Ti5CN4 in C2/m, +1.5% shear strain between [001] and [010] by DFT (r2SCAN) → computed energy band gap 0.00 eV
TaSTe in #216 by DFT-PBEsol → volumetric mass density 7.950 g/cm³, mean distance to the closest neighbouring atom 2.568 angstrom, a 10.44 angstrom, mean Ta-site bond distance (CN = 3) 2.412 angstrom
ordered Hf₀.₅Ti₀.₅N in #164 by PET-OMat-S (machine-learned potential) → elastic tensor component C44 101.9 GPa, ν_H 0.273, polycrystalline longitudinal sound velocity 6.477 km/s, transverse wave speed c_T in a polycrystalline solid 3.622 km/s, Debye temperature from elastic constants 537.3 K
LiCl in Pm-3m by HSE06@PBE → computed energy band gap 5.68 eV; vs observed: LiCl (Fm-3m): band gap = 9.4 eV
ordered Sn₀.₈Ge₀.₂S₀.₆Te₀.₄ in #160, -1% equibiaxial strain in (0001) by DFT-PBE → out-of-plane strain normal to (0001) 1.313 %
FeClI, sheet by DFT-PBE → mean density of states in a window of roughly ±0.2 eV centred on E_F 0.851 states/eV per atom, spin polarisation near the Fermi level -93.20 %, highest spin magnetic moment among all atomic sites 3.330 μ_B
AuAgSn₂ in #156 by optB88-vdW (remark: doubtful: it includes the strain energy of another functional's geometry) → ΔH_f -0.08 eV/atom
Sc3InN4 in Cmmm, -1% uniaxial strain along [001] by DFT-PBE → a 6.419 angstrom, cell parameter along the b axis 9.193 angstrom, lattice constant c 3.198 angstrom, volumetric mass density 5.380 g/cm³, mean distance to the closest neighbouring atom 2.248 angstrom, d_min(In–first shell) 2.303 angstrom
ordered In₀.₅Al₁.₅O₃ in #146, -0.75% equibiaxial strain in (101̄0) by DFT-PBEsol → volume per atom 9.4 Å³/atom
TaCo in #187 by DFT (LDA) → volume per atom 13.7 Å³/atom
NbRuIrCo in #47 by MACE-MPA-0 (machine-learned potential) → Voigt–Reuss–Hill shear modulus 126.4 GPa, VRH-averaged elastic modulus E 329.6 GPa, ν_H 0.304, polycrystalline longitudinal sound velocity 5.858 km/s, transverse wave speed c_T in a polycrystalline solid 3.108 km/s, Debye temperature from elastic constants 427.8 K
ε-indium monoselenide in #187, -2.4% equibiaxial strain in (0001) by PBE+D3(BJ) → computed energy band gap 0.72 eV; vs observed: unstrained InSe (P-6m2): band gap = 1.31 eV (4 K, near-band-edge photoluminescence peak)
SiGeN2O in P21, +2% biaxial strain in the (100) plane by GW (G₀W₀@PBE) → computed minimum direct band gap 5.667 eV
ScYAl₂O₆ in #146 by DFT-PBEsol → ΔH_f -3.39 eV/atom
Ti₂VS₄Se₂ in #156, -3% equibiaxial strain in (0001) by hybrid DFT (HSE06) → computed energy band gap 0.00 eV
ordered Mg₀.₇₅Cd₀.₂₅F₂ in #12, keeping the Mg₃ZnF₈ lattice by hybrid DFT (HSE06) → computed minimum direct band gap 7.777 eV
CSi₃O₈ in #5 by SevenNet-l3i5+D3(BJ) (machine-learned potential) (remark: without LO-TO splitting) → highest phonon wavenumber at q = 0 (without LO–TO splitting) 1142 cm^-1
TiGeSi in #15 by DFT-PBEsol → a 4.872 angstrom, cell parameter along the b axis 8.363 angstrom, lattice constant c 4.950 angstrom, volumetric mass density 5.616 g/cm³, mean distance to the closest neighbouring atom 2.564 angstrom, conventional unit cell angle β 119.4 °
ordered Mg₀.₅Zn₀.₅O in #156 by DFT-PBE → ΔH_f -2.05 eV/atom
Li₄CuAsF₃ in #191, under uniaxial strain of +1.5% in the [0001] direction by DFT-PBEsol → mean density of states in a window of roughly ±0.2 eV centred on E_F 0.451 states/eV per atom, elastic strain energy 0.745 meV atom⁻¹
GeSi3 in Pmn21, -1.5% biaxial strain in the (001) plane by DFT-PBEsol → hole conductivity effective mass (directional harmonic mean) 0.186 m₀, elastic strain energy 4.869 meV atom⁻¹, average of the two in-plane principal stresses (tension taken as positive) -2.526 GPa
InGaCuO4 in R3m by revPBE → mean density of states in a window of roughly ±0.2 eV centred on E_F 0.798 states/eV per atom, highest spin magnetic moment among all atomic sites 0.000 μ_B
LaLuAl₂O₆ in #51, -1.2% equibiaxial strain in (010) by SevenNet-0 (machine-learned potential) → volume per atom 10.5 Å³/atom
Bi₃SbSe₆, sheet by HSE06@PBE → CBM depth below vacuum 4.80 eV
niobium arsenide in #109 by DFT-PBEsol → bulk elastic modulus 178 GPa; vs observed: bulk modulus = 180 GPa (tetragonal, high-pressure XRD)
VMnAlC in #164, P3m1 configuration, 0% heteroatomic pairs by DFT-PBE → total magnetic moment per atom 0.55 μ_B/atom
TaWC₂ in #123, keeping the TaNbC₂ lattice by DFT-PBEsol → computed energy band gap 0.00 eV
BaAl2ZrO6 in R32, at 4 GPa by MACE-MPA-0 (machine-learned potential) → volume per atom 11.0 Å³/atom
ScGaAlN₃ in #44 by GW (G₀W₀@PBEsol) → computed minimum direct band gap 3.309 eV
ZrZnP in #189 by SevenNet-l3i5 (machine-learned potential) → volume per atom 16.5 Å³/atom
Sr₂TiPbO₆ in #123 by DFT-PBEsol → elastic tensor component C33 283.2 GPa, elastic tensor component C44 68.23 GPa
awaruite (Ni₃Fe), at p = 5 GPa by DFT-PBEsol → volume per atom 10.4 Å³/atom; vs observed: Ni3Fe (Pm-3m) at ambient pressure: volume = 11.14 Å³/atom (diffraction)